Formula	Space group	Case	Theory	Remark	Result	measured
NbW2Pt2Al4	C222	at 4 GPa	hybrid DFT (HSE06)	-	theoretical band gap 0.00 eV	-
ordered Al0.5Ga0.5B2	Fddd, no. 70	-	hybrid DFT (HSE06)	doubtful: it includes the strain energy of another functional's geometry	energy relative to the Immm order 3.330 meV/atom	-
MgTe2O5	C2/c	-	DFT (PBEsol)	-	volume 14.0 Å³/atom	MgTe2O5 (Pbcn): volume 14.44 Å³/atom (295 K, diffraction)
Ba2CaTaO6	C2/m, no. 12	+1% equibiaxial strain in (001), other strain components zero	MACE-MPA-0 (machine-learned potential)	-	energy relative to the unstrained cell 2.087 meV/atom; mean in-plane stress, positive in tension 2.063 GPa	-
K2GeBr6	I4/m, no. 87	-	DFT (r2SCAN)	-	density 3.726 g/cm³; mean distance to the nearest neighbour 2.705 Å; lattice constant a 7.200 Å; lattice constant c 10.84 Å; mean distance from the Br site to its first shell of neighbours 2.497 Å	-
KH2PO3Se	Cm, no. 8	+1.2% shear deformation between [100] and [010]	HSE06@PBE	-	theoretical band gap 5.13 eV	-
Pb2CaNAs	P4/mmm, no. 123	-	PET-OMat-S (machine-learned potential)	-	shear modulus (Hill average) 16.92 GPa; Young's modulus (Hill average) 45.95 GPa; elastic constant C11 76.35 GPa; elastic constant C12 41.75 GPa; elastic constant C13 35.75 GPa; elastic constant C33 107.8 GPa	-
Rh10TiGe5	Pm	-	DFT (PBEsol)	-	volume 13.8 Å³/atom	-
TiV3Si2C6	P3m1, no. 156	-	MACE-MPA-0 (machine-learned potential)	without LO-TO splitting	highest zone-center phonon frequency 678 cm-1	-
Pb4Mg2Se5Te	P-3m1	+2.4% biaxial strain in the (11-20) plane	DFT (PBEsol)	-	volume 27.4 Å³/atom	-
Hf5TeS3	Cm, no. 8	-	DFT-LDA	-	theoretical band gap 0.00 eV	-
PdAu2Zn2	R-3m, no. 166	-	r2SCAN+SOC	-	volume 15.4 Å³/atom	-
Tl2BaCd2Se4	C2/m, no. 12	-	DFT (PBEsol)	-	density 6.599 g/cm³; mean distance to the nearest neighbour 2.826 Å; lattice constant a 16.86 Å; lattice constant b 4.323 Å; lattice constant c 7.986 Å; β of the conventional cell 110.1 °	-
BaSrTi2Sn4O12	I4mm	+2% biaxial strain in the (001) plane, other dimensions held	evGW0@r2SCAN	-	theoretical smallest direct gap 3.689 eV	-
Cs6OSe2	P-3m1	at 0.5 GPa	mTASK	-	onset of strong absorption (10 per μm) 5.216 eV; reflectance at 589 nm 7.782 %; refractive index at 589 nm 1.774; extinction coefficient at 589 nm 0.000; refractive index at 193 nm 1.990; extinction coefficient at 193 nm 0.869	-
H4PbNCl3	R3	-	r2SCAN+rVV10	-	elastic Debye temperature 174.7 K	-
LiCrO2	C2/m	+1.5% biaxial strain in the (001) plane	DFT (PBEsol)	-	net magnetic moment 0.00 μB/atom	-
CsCl-type RhIn	-	-	DFT (r2SCAN)	-	theoretical band gap 0.00 eV	-
RuCu5	P4/mmm, no. 123	-	DFT (r2SCAN)	-	volume 11.9 Å³/atom	-
minium (Pb3O4)	-	+2% equibiaxial strain in (100), other strain components zero	DFT (r2SCAN)	-	mean distance to the nearest neighbour 2.206 Å; shortest distance from Pb to its first shell of neighbours 2.163 Å; longest distance from Pb to its first shell of neighbours 2.356 Å	-
In3As2Sb	P-3m1, no. 164	uniaxial strain ∥ [0001]: -2.4%	MS-B86bl	-	density of states within about 0.2 eV of the Fermi level 0.470 states/eV per atom	-
GeCl3F3Si	C2/m, no. 12	-	HSE06+D3	-	volume 25.1 Å³/atom	-
CaNiF6	R-3, no. 148	+3.6% (11-20) biaxial strain	M06-2X	-	theoretical band gap 8.27 eV	-
Rh6CoNiAl8	I4/mmm, no. 139	-1.5% (001) biaxial strain	hybrid DFT (HSE06)	-	density of states within about 0.4 eV of the Fermi level 0.254 states/eV per atom; energy relative to the unstrained cell 7.501 meV/atom; mean in-plane stress, positive in tension -6.279 GPa	-
TiFeN	P4/nmm, no. 129	-	DFT (PBEsol)	-	density of states within about 0.2 eV of the Fermi level 0.642 states/eV per atom; spin polarisation near the Fermi level -5.56 %; shear modulus (Hill average) 145.5 GPa; Young's modulus (Hill average) 355.4 GPa; elastic constant C11 359.4 GPa; elastic constant C12 80.21 GPa	-
CeCu3B2	P6/mmm, no. 191	-	PET-OMat-S (machine-learned potential)	-	shear modulus (Hill average) 70.55 GPa; Young's modulus (Hill average) 181.7 GPa; elastic constant C11 235.8 GPa; elastic constant C12 88.31 GPa; elastic constant C13 118.1 GPa; elastic constant C33 169.5 GPa	-
Mn3Si	P63/mmc, no. 194	FM configuration	hybrid DFT (HSE06)	-	theoretical band gap 0.00 eV	Mn3Si (Fm-3m): band gap 0 eV (metallic, no gap)
SnSi4C	P3m1, no. 156	-3% (0001) biaxial strain	DFT-LDA	-	theoretical band gap 0.00 eV	-
TiCrIr6	P-6m2, no. 187	-	DFT (r2SCAN)	-	elastic constant C33 653.6 GPa; elastic constant C44 161.3 GPa; Poisson's ratio (Hill average) 0.261; longitudinal speed of sound in a polycrystal 5.628 km/s; transverse speed of sound in a polycrystal 3.203 km/s; elastic Debye temperature 441.0 K	-
OsPt6Ni	P4/mmm, no. 123	-	HISS	-	theoretical band gap 0.00 eV	-
NbMn4Co	F-43m, no. 216	-	DFT (PBEsol)	-	volume 11.6 Å³/atom	-
C6H11NO2	Pna21	at 6 GPa	r2SCAN+D3(BJ)	-	volume 6.5 Å³/atom	-